DFT results

[GGA-PBEsol] PtLaSbO6 (space group P312, No. 149): lowest ω_opt(Γ) (< 0 if imaginary) = 118.6 1/cm, average high-frequency dielectric constant = 4.985, directionally averaged long-wavelength refractive index = 2.233, birefringence Δn (ne − no) = -0.232
[DFT-LDA] In2TeS4 (space group C2/m, No. 12), -1.5% biaxial strain in the (001) plane: lowest ω_opt(Γ) (< 0 if imaginary) = 41.74 1/cm
[GGA-PBEsol] wurtzite ZnO (space group P63mc), -1.5% biaxial strain in the (10-10) plane: lowest ω_opt(Γ) (< 0 if imaginary) = 85.49 1/cm, lattice thermal conductivity (κxx + κyy + κzz)/3 at 300 K = 44.74 W/(m·K), in-plane (⊥ c) lattice thermal conductivity at 300 K = 42.83 W/(m·K), lattice thermal conductivity parallel to c (300 K) = 48.55 W/(m·K), mean κ_lat of the monoisotopic crystal at T = 300 K = 49.60 W/(m·K); vs experiment: unstrained ZnO (P63mc): thermal conductivity = 60 W/(m K) (ceramic, 298 K, 0.5% porosity), thermal conductivity = 55 W/(m K) (along c, 295 K, time-domain thermoreflectance); unstrained ZnO (wurtzite, P63mc): thermal conductivity = 60 W/(m K) (in the basal plane)
[HSE] VTlCs2Se4 (space group I-42m, No. 121): lowest ω_opt(Γ) (< 0 if imaginary) = 28.52 1/cm
[MACE-MPA-0 (machine-learned potential)] PdPt6Ti (space group P4/mmm, No. 123): lowest ω_opt(Γ) (< 0 if imaginary) = 78.66 1/cm
[r²SCAN] ordered Ga0.75Al0.25As0.5Sb0.5 (space group Pmm2, No. 25), +1.6% biaxial strain in the (100) plane: lowest ω_opt(Γ) (< 0 if imaginary) = 54.89 1/cm
[DFT-LDA] NiYLiSi (space group F-43m, No. 216): lowest ω_opt(Γ) (< 0 if imaginary) = 177.6 1/cm
[r²SCAN] W2TiSiC4 (space group P3m1), +1% biaxial strain in the (0001) plane: lowest ω_opt(Γ) (< 0 if imaginary) = 68.46 1/cm